{"formula": "PdGeF8", "sg": "Imm2", "xc": "PBE", "formation energy per atom [eV atom⁻¹]": -1.70}
{"formula": "KMn4AsSe3", "sg": "No. 38", "xc": "r2SCAN+rVV10", "formation energy per atom [eV atom⁻¹]": -0.86}
{"formula": "strontium platinum hydride Sr2PtH6", "sg": "No. 139", "xc": "r2SCAN", "atomic volume [A^3/atom]": 12.6}
{"formula": "V2O5 (vanadia)", "sg": "No. 9", "xc": "r2SCAN", "wavenumber of the strongest IR band [1/cm]": 728, "integrated molar absorption coefficient of the strongest IR line [km/mol per formula unit]": 2339, "volume-normalized sum of all IR mode intensities [km/mol per Å³]": 159.79, "ω_max(Γ) without LO-TO splitting [1/cm]": 1080, "experiment": "V2O5 (Pmmn): highest zone-centre phonon = 992 cm⁻¹ (Raman spectroscopy)"}
{"formula": "CaCr2O4 (calcium chromite)", "sg": "No. 63", "xc": "r2SCAN+U", "formation energy per atom [eV atom⁻¹]": -2.65, "experiment": "CaCr2O4 (phase not stated): formation enthalpy = -1830 kJ/mol (298 K)"}
{"formula": "europium ruthenium antimonide EuRu2Sb2", "sg": "No. 139", "xc": "r2SCAN", "calculated VBM–CBM gap [eV]": 0.00}
{"formula": "Ca2GdO2(BO3)", "sg": "C2/m", "xc": "r2SCAN", "calculated VBM–CBM gap [eV]": 4.27}
{"formula": "intermetallic ZrOsInGa4", "sg": "No. 123", "xc": "r2SCAN", "compression modulus [GPa]": 119}
{"formula": "Ti5Se4S2Cl8", "sg": "No. 143", "xc": "r2SCAN+rVV10", "formation energy per atom [eV atom⁻¹]": -1.62}
{"formula": "mercury rhenium chloride HgReCl6", "sg": "No. 149", "xc": "r2SCAN+rVV10", "total magnetic moment per atom [μB per atom]": 0.00}
{"formula": "Li3N4", "sg": "I4/mmm", "xc": "r2SCAN", "formation energy per atom [eV atom⁻¹]": -0.23}
{"formula": "RbP2ON3", "sg": "P21", "xc": "a learned potential, which relaxed it where DFT didn't", "volume V from ML-potential-only geometry optimization [A^3/atom]": 14.40, "formation energy (MLIP relaxation, no DFT) [eV atom⁻¹]": -1.089, "energy above hull (E_hull) from relaxation with only a machine learning interatomic potential [meV atom⁻¹]": 8}